DFT results

[WC] Ti₂S₂Te (No. 109): density of electronic states g(E) within roughly 0.2 eV on either side of the Fermi level = 0.818 states/eV per atom
[DFT (PBEsol)] C15 TaCo₂: density of electronic states g(E) within roughly 0.2 eV on either side of the Fermi level = 1.534 states/eV per atom, DOS spin polarization near EF = -12.48 %, highest spin moment of any atom = 0.210 Bohr magnetons
[DFT-LDA] ZrTiInC (No. 187): density of electronic states g(E) within roughly 0.2 eV on either side of the Fermi level = 0.306 states/eV per atom
[r2SCAN meta-GGA] W₂GeSi₃ (No. 38), -1.5% (100) biaxial strain: density of electronic states g(E) within roughly 0.2 eV on either side of the Fermi level = 0.075 states/eV per atom
[r2SCAN meta-GGA] TiSi (No. 65): density of electronic states g(E) within roughly 0.2 eV on either side of the Fermi level = 0.518 states/eV per atom, mean Fermi speed = 4.682 10⁵ m/s
[r2SCAN meta-GGA] WGe (No. 51): density of electronic states g(E) within roughly 0.2 eV on either side of the Fermi level = 0.890 states/eV per atom
[DFT (PBEsol)] TaNbAl₆ (No. 65), -0.75% (010) biaxial strain: density of electronic states g(E) within roughly 0.2 eV on either side of the Fermi level = 0.135 states/eV per atom, E_strained − E_unstrained = 1.908 meV per atom, half-trace of the in-plane stress tensor (compression negative) = -2.654 GPa
[WC] L10 NiFe (P4/mmm), started as Cmmm: density of electronic states g(E) within roughly 0.2 eV on either side of the Fermi level = 0.626 states/eV per atom, DOS spin polarization near EF = -28.04 %, highest spin moment of any atom = 2.543 Bohr magnetons; vs experimental value: NiFe (alloy, Fm-3m): ordered moment 2.6 μB (for Fe, neutron diffuse scattering)
[r2SCAN meta-GGA] TaW₂ (No. 69): density of electronic states g(E) within roughly 0.2 eV on either side of the Fermi level = 0.427 states/eV per atom, mean Fermi speed = 7.793 10⁵ m/s
[PW91] In2AlN2As (P3m1): density of electronic states g(E) within roughly 0.2 eV on either side of the Fermi level = 0.251 states/eV per atom
[DFT (PBE)] VMoTe₄ (No. 10) (remark: doubtful): density of electronic states g(E) within roughly 0.2 eV on either side of the Fermi level = 0.633 states/eV per atom
[DFT (PBEsol)] In₃AlP₄ (No. 121), in the unit cell of In₃AlSe₄: density of electronic states g(E) within roughly 0.2 eV on either side of the Fermi level = 0.911 states/eV per atom
[r2SCAN meta-GGA] Eu₃PBi (No. 187): density of electronic states g(E) within roughly 0.2 eV on either side of the Fermi level = 0.571 states/eV per atom, DOS spin polarization near EF = 97.07 %, highest spin moment of any atom = 6.824 Bohr magnetons
[DFT-LDA] GdCuZn (Imm2): density of electronic states g(E) within roughly 0.2 eV on either side of the Fermi level = 0.895 states/eV per atom, DOS spin polarization near EF = -6.10 %, highest spin moment of any atom = 6.937 Bohr magnetons
[r2SCAN meta-GGA] LaPt₅ (No. 191), shear strain of +5.4% between the [11̄00] and [112̄0] directions (remark: doubtful): density of electronic states g(E) within roughly 0.2 eV on either side of the Fermi level = 0.688 states/eV per atom
[r2SCAN meta-GGA] CrC (No. 187), in the unit cell of WC: density of electronic states g(E) within roughly 0.2 eV on either side of the Fermi level = 0.435 states/eV per atom, mean Fermi speed = 3.537 10⁵ m/s, DOS spin polarization near EF = -15.09 %, highest spin moment of any atom = 1.937 Bohr magnetons